When Ni2InSb (space group Pmn21) is calculated with vdW-DF (remark: doubtful: it relaxed to a cell whose proportions differ from the given one's by over 8%), the computed energy gap is 0.00 eV.

We ran RPBE on neutral V_W in tungsten(VI) oxide (WO3) (space group Cmcm, #63) (32-atom host supercell) (remark: doubtful: the moment doesn't fit the electron count, so bands are partly filled on this k-mesh) and found that its computed width of the largest electronic gap close to EF is 1.089 eV and its computed energy gap between occupied and unoccupied states is 0.000 eV. Experiment gives undoped WO3 (P21/c) a band gap of 2.75 eV.

When ordered Sn0.5Ge0.5 (space group Pmma, #51) is calculated with GGA-PBE, the density of states within about 0.2 eV of the Fermi energy is 0.088 states/eV per atom.

We ran GGA-PBEsol on Hf4Ti3N7 (space group R-3m, #166) and found that its ΔEf is -1.87 eV per atom.

When Zr_Pb (site 2 of 2) in LiBiPb2O6 (space group R3, #146) (substituted fraction x = 1/6) is calculated with GGA-PBEsol, the substitution energy E_sub is -7.51 eV.

When GaAl3As2Sb2 (space group Pm) is calculated with PBE+D3, the electron band mass is 0.08 mₑ.

When ScNbS4 (space group P2/m) is calculated with DFT-LDA, the computed energy gap is 0.00 eV.

We ran r2SCAN meta-GGA on zirconium germanate (ZrGeO4) (space group I-4m2, #119) and found that its computed smallest direct gap is 3.697 eV.

When La2YScO6 (space group Pm, #6) is calculated with GGA-PBE (remark: doubtful: the cell and its end members may not have kept one structure), the alloy formation enthalpy from the P21/m parent compounds LaYO3 and LaScO3 is 29.51 meV/atom.

We ran GGA-PBE on a (11-20)-oriented surface of MnHgTe2 (space group R3m, #160) (t_film = 4.5 Å) (remark: not the ground state) and found that its conduction band minimum below the vacuum level is 4.08 eV.

When MgCd2Zn3O6 (space group R3, #146) is calculated with GGA-PBE, the cell parameter a is 5.904 Å and the lattice constant c is 16.44 Å.

When a (010)-oriented surface of IrCu2Al3 (space group Cmmm, #65) (t_film = 12.5 Å) is calculated with GGA-PBEsol, the surface energy σ is 1.38 J/m².

When GeSb2STe3 (space group R3m) is calculated with DFT-LDA, the V/N is 27.5 Å3/atom.

We ran PBE+D3(BJ) on a 2D slab of ordered NiSe0.5Te0.5 (space group R3m, #160) (4L) (remark: doubtful) and found that its E_vac − EF is 4.87 eV.

We ran PBE+rVV10L on monoclinic hafnia (space group P21/c, #14) and found that its computed width of the largest electronic gap close to EF is 4.019 eV and its computed energy gap between occupied and unoccupied states is 4.019 eV. Measurements on it find a band gap of 5.7 eV (monoclinic).

When a sheet of Cd3ZnCl8 (space group C2/m) (1 layer) is calculated with PBE+D3(BJ), the nearest-neighbor distance averaged over all atoms is 2.576 Å, the out-of-plane distance between the outermost atoms is 3.057 Å, the cell parameter a is 3.773 Å and the unit-cell edge length b is 13.11 Å.

We ran r2SCAN meta-GGA on Cd2P3I (space group C2/c, #15) and found that its V/N is 24.2 Å3/atom. In experiments on Cd2P3I (Cc), the volume is 23.74 Å³/atom (diffraction).

When Mg3CoSi2O8 (space group Pmc21, #26) is calculated with GGA-PBEsol, the net magnetic moment μ is 0.21 μB per atom.

When O_N (next to 1 In and 3 Sc) in ordered Sc0.5In0.5N (space group Pmn21, #31) (substituted fraction x = 1/16) is calculated with GGA-PBEsol, the substitution energy E_sub is -2.47 eV.

We ran DFT-LDA on In substituting for Ge in GeSc2Te4 (space group I-4m2) (1 in 5) (remark: doubtful: it includes the strain energy of another functional's geometry) and found that its substitution energy E_sub is 0.04 eV.

We ran GGA-PBEsol on a (100)-oriented surface of SnSi2CGe2 (space group Imm2, #44) (t_film = 3.8 Å) and found that its IP is 4.96 eV.

We ran GGA-PBE on a (111)-oriented surface of AgSn2 (space group Fm-3m, #225) (t_film = 15.7 Å) (remark: doubtful) and found that its density of states within about 0.2 eV of the Fermi energy is 0.587 states/eV per atom.

When a (11-20)-oriented surface of rhombohedral germanium monotelluride (t_film = 10.4 Å) is calculated with GGA-PBE, the computed smallest direct gap is 0.601 eV.

When Ge substituting for As (site 2 of 5) in GaAl4As5 (space group R3m) (1 in 15) is calculated with GGA-PBEsol, the cell parameter a is 4.022 Å, the lattice constant c is 49.39 Å, the average bond length at the dopant site (4 nearest neighbors) is 2.458 Å and the relative change in volume per atom is 0.362 %.

We ran PET-OMat-S (machine-learned potential) on a (010)-oriented surface of Ir5CoAl6 (space group Cmmm, #65) (t_film = 19.1 Å) and found that its surface energy σ is 1.75 J/m².

When a neutral La interstitial in La2O3 (space group P-3m1) (under -1% of biaxial strain in the (0001) plane, 30-atom cell) is calculated with GGA-PBEsol (remark: doubtful: the moment doesn't fit the electron count, so bands are partly filled on this k-mesh), the total magnetization of the cell is 0.627 Bohr magnetons and the largest local spin magnetic moment μ_spin is 0.137 Bohr magnetons.

When a (110)-oriented surface of TiNbGa2 (space group Pmmm, #47) (t_film = 11.4 Å) is calculated with PW91, the density of states within about 0.2 eV of the Fermi energy is 0.881 states/eV per atom.

We ran SevenNet-l3i5 (machine-learned potential) on a neutral Ru vacancy (site 2 of 2) in ScRu2 (space group P63/mmc) (36-atom cell, Ru-rich) and found that its formation energy E_f is 1.61 eV.

When a neutral H vacancy in LiH (space group R-3m) (under -2.4% of biaxial strain in the (111) plane, 54-atom cell) is calculated with GGA-PBEsol, the mean radial shift ⟨Δr⟩ of the defect's first neighbours (negative if inward) is 0.043 Å and the maximum displacement of a host atom from its unrelaxed position is 0.044 Å.

We ran r2SCAN meta-GGA on a (100)-oriented surface of ordered MnSi0.5Ge0.5 (space group P21, #4) (t_film = 4.6 Å) and found that its density of states within about 0.2 eV of the Fermi energy is 0.522 states/eV per atom, its spin polarisation near the Fermi level is -12.62 % and its largest local spin magnetic moment μ_spin is 3.217 Bohr magnetons.

We ran GGA-PBEsol on Ga4Lu3InO12 (space group R3) and found that its ρ is 7.829 g cm⁻³, its nearest-neighbor distance averaged over all atoms is 2.010 Å, its cell parameter a is 5.401 Å, its lattice constant c is 27.97 Å, its mean Lu–neighbor distance (6 nearest neighbors) is 2.231 Å and its mean In–neighbor distance (6 nearest neighbors) is 2.181 Å.

We ran DFT-LDA on a 2D slab of 1T-platinum diselenide (2L) and found that its conduction band minimum below the vacuum level is 4.88 eV.